DFT results

Compound	Symmetry	System	experiment	Functional	Remark	Cell volume per atom [Å^3/atom]
ordered PbSe0.5Te0.5	R-3m	under an applied pressure of 0.5 GPa	-	PET-MAD-S 1.6 (machine-learned potential)	-	32
matlockite-type BaFCl	P4/nmm	-	volume = 23.56 Å³/atom (diffraction)	DFT-PBE	-	24
ordered Ga0.5Al0.5N	P3m1	-	-	revPBE	-	12
ordered Ge0.25Si0.75	P2/m	-	-	Tersoff (force field)	-	21
CdBe2Ge2	P4/nmm	-	-	WC	-	15
ScNbFe4	P-6m2	under an applied pressure of 7.5 GPa	-	DFT-PBE	-	13
B2NP	P-3m1	-	-	GFN1-xTB (tight binding)	-	10
Zr2CTe2	I4/mmm	-	-	rev-vdW-DF2	-	26
TaNiSi2	I4/mmm	-	-	MACE-MPA-0 (machine-learned potential)	-	13
Au2CuSn	C2/m	under an applied pressure of 0.5 GPa	-	DFT-PBEsol	-	17
lanthanum lutetium oxide	P3m1	+1% equibiaxial strain in (0001)	-	PET-OMat-S (machine-learned potential)	-	15
zirconium orthogermanate	I-4m2	-	ZrGeO4 (I41/a): volume = 10.41 Å³/atom (diffraction)	rigid-ion Morse (force field)	doubtful: it relaxed to a cell whose proportions differ from the given one's by over 8%	12
HfWO4	Pc	-	-	DFT-PBE	-	11
NbVW2	C2/m	-	-	SevenNet-l3i5 (machine-learned potential)	-	16
HfPtS4	P2/m	-	-	PBE+D3(BJ)	-	20
ZnSe	P4/nmm	+1.5% biaxial strain in the (001) plane	unstrained ZnSe (F-43m): volume = 22.76 Å³/atom (diffraction)	r2SCAN+D3(BJ)	-	22
willemite-II trisilicon tetranitride	-	-	Si3N4 (P63/m): volume = 10.39 Å³/atom (200 K, diffraction)	PET-MAD-S 1.6+D3(BJ) (machine-learned potential)	-	9
BaPbHf2O6	Pmm2	ε_[001] = +0.8%, uniaxial	-	DFT-PBEsol	-	14
HfWO5	Pmn21	+2% biaxial strain in the (100) plane	-	DFT-PBE	-	15
diiron silicide	P6_3/mmc	under an applied pressure of 3 GPa	-	MACE-MPA-0 (machine-learned potential)	-	11
ordered SrHf0.5Ti0.5O3	I4/m	+0.8% equibiaxial strain in (110)	-	DFT-PBEsol	-	13
GaBNP	Pmn2_1	-	-	DFT-r2SCAN	-	12
C15 Laves phase BaPd2	Fd-3m	-	-	DFT-PBE	-	22
LuBO3	Pnma	at 3 GPa	LuBO3 (R-3c) at ambient pressure: volume = 11.31 Å³/atom (diffraction)	PBE+U	-	10